DFT results

According to DFT (LDA), antifluorite Mg2Si has a volume of 20 Å³ per atom. When it is measured, the volume is 21.34 Å³/atom (diffraction). According to HSEsol, GdNi (space group Cmcm) has a volume of 20 Å³ per atom. When it is measured, the volume is 20.66 Å³/atom (diffraction). According to rev-vdW-DF2, BaMn2P2 (space group I4/mmm) has a volume of 18 Å³ per atom. When it is measured, the volume is 21.29 Å³/atom (diffraction). According to r2SCAN+D3, SrZrO3 (space group Pnma) has a volume of 14 Å³ per atom. When SrZrO3 (Pnma) is measured, the volume is 13.79 Å³/atom (diffraction). According to rVV10, CsSCN (space group Pnma) has a volume of 25 Å³ per atom. In the lab, it shows a volume of 26.31 Å³/atom (diffraction). At the B3LYP level, CdI2-type MgI2 (space group P-3m1) (remark: it relaxed far from the starting structure) shows a volume of 59 Å³ per atom. In experiments on MgI2 (P-3m1), the volume is 34.18 Å³/atom (150 K, diffraction). At the DFT-HSE06 level, C15 CePt2 shows a volume of 19 Å³ per atom. According to optB88-vdW, RhGa3 (space group P42/mnm) has a volume of 18 Å³ per atom. Experiment gives RhGa3 (Cmc21) a volume of 15.56 Å³/atom (diffraction). According to r2SCAN0, URu2Si2 (space group I4/mmm) has a volume of 16 Å³ per atom. In the lab, it shows a volume of 16.37 Å³/atom (diffraction). According to rev-vdW-DF2, monoclinic Sr2CaWO6 has a volume of 14 Å³ per atom. In the lab, Sr2CaWO6 (P21/c) shows a volume of 13.84 Å³/atom (293 K, diffraction). At the DFT-r2SCAN level, P2Se5 (space group P21/c) shows a volume of 29 Å³ per atom. When it is measured, the volume is 26.97 Å³/atom (295 K, diffraction). According to HSE06+D3, antifluorite K2S has a volume of 32 Å³ per atom. In the lab, K2S (Fm-3m) shows a volume of 33.65 Å³/atom (diffraction).